{"formula": "NbWMn2", "sg": "Fm-3m", "xc": "HISS", "computed band-gap energy [eV]": 0.0}
{"formula": "CaNi2As2", "sg": "P4/nmm", "case": "-4.5% biaxial strain parallel to (001)", "xc": "DFT (PBEsol)", "computed band-gap energy [eV]": 0.0, "measured": "unstrained CaNi2As2 (I4/mmm): band gap = 0 eV (a metal, no gap)"}
{"formula": "TiMnO4", "sg": "P2_1/c", "case": "biaxially strained by +2% in the (001) plane, cell otherwise fixed", "xc": "DFT (PBEsol)", "remark": "doubtful", "effective mass of electrons [m0]": 0.60}
{"formula": "Ga2SeS", "sg": "Cm", "case": "ε_[100] = -1%, uniaxial", "xc": "HSE06+D3", "volume [Å³ per atom]": 25}
{"formula": "BaMoWO6", "sg": "P-31m", "xc": "r2SCAN meta-GGA", "volume [Å³ per atom]": 15}
{"formula": "Hf2AuNiCu2In2", "sg": "P-4m2", "xc": "AM05", "remark": "doubtful: it includes the strain energy of another functional's geometry", "ΔE_f [eV atom⁻¹]": -0.3}
{"formula": "IrAg2CuAl4", "sg": "P3m1", "case": "+1.5% biaxial strain parallel to (0001)", "xc": "PET-OMat-S (machine-learned potential)", "E(ε) − E(0) [meV atom⁻¹]": 4.962, "mean in-plane normal stress in the tension-positive convention [GPa]": 3.230}
{"formula": "ZrNiGa", "sg": "P-62m", "xc": "r2SCAN meta-GGA", "volume [Å³ per atom]": 16}
{"formula": "MoAu3", "sg": "I4/mmm", "xc": "AM05", "D(E) averaged from about 0.2 eV below to about 0.2 eV above E_F [states/eV per atom]": 0.893, "average electron speed at the Fermi level [10⁵ m/s]": 2.427, "spin polarization P close to the Fermi level [%]": 35.93, "max. atomic spin moment m_s [Bohr magnetons]": 0.835}
{"formula": "C9H3F2NO2S", "sg": "C2/c", "xc": "rVV10", "minimum optical phonon frequency ω_min at the Γ point (imaginary modes negative) [1/cm]": 23.24}
{"formula": "Hg3ZnS2Se2", "sg": "P3m1", "xc": "DFT-LDA", "ΔE_f [eV atom⁻¹]": -0.3}
{"formula": "TiCoNi2Ge2", "sg": "P4mm", "xc": "HISS", "computed band-gap energy [eV]": 0.0}